{"compound": "ordered PbS0.5Se0.5", "space_group": "I41/amd", "system": "at 3 GPa", "method": "AM05", "remark": "doubtful: the gap is so narrow that the bands may be crossed or inverted", "calculated band gap Eg [eV]": 0.06, "expt.": "PbS0.5Se0.5 (alloy, Fm-3m) at ambient pressure: band gap 0.33 eV (300 K)"}
{"compound": "BaHgAsH", "space_group": "P4/nmm", "system": "-1.5% biaxial strain in the (001) plane", "method": "LDA", "calculated band gap Eg [eV]": 0.00}
{"compound": "HfZrTi2As2", "space_group": "I4mm", "method": "HSE06", "calculated band gap Eg [eV]": 0.00}
{"compound": "Cu2HgGeS3Te", "space_group": "Cm", "method": "HSE06", "calculated band gap Eg [eV]": 0.94}
{"compound": "ordered In0.5Al0.5N", "space_group": "Cm", "method": "HSE06", "calculated band gap Eg [eV]": 2.34, "expt.": "In0.5Al0.5N (alloy, wurtzite, P63mc): optical gap 2.56 eV (film, sputtered on sapphire, degenerate n-type 10^20-10^21 cm-3, Burstein-Moss shifted)"}
{"compound": "ordered SnS0.2Te0.8", "space_group": "C2/m", "method": "HSE06", "remark": "doubtful: the gap is so narrow that the bands may be crossed or inverted", "calculated band gap Eg [eV]": 0.13}
{"compound": "Mg2ZnO3", "space_group": "Cmc21", "method": "r2SCAN", "calculated band gap Eg [eV]": 3.18}
{"compound": "Ag3Mg2BiO6", "space_group": "C2/m", "system": "on the lattice of Na3Mg2BiO6", "method": "HISS+SOC", "remark": "doubtful", "calculated band gap Eg [eV]": 1.83}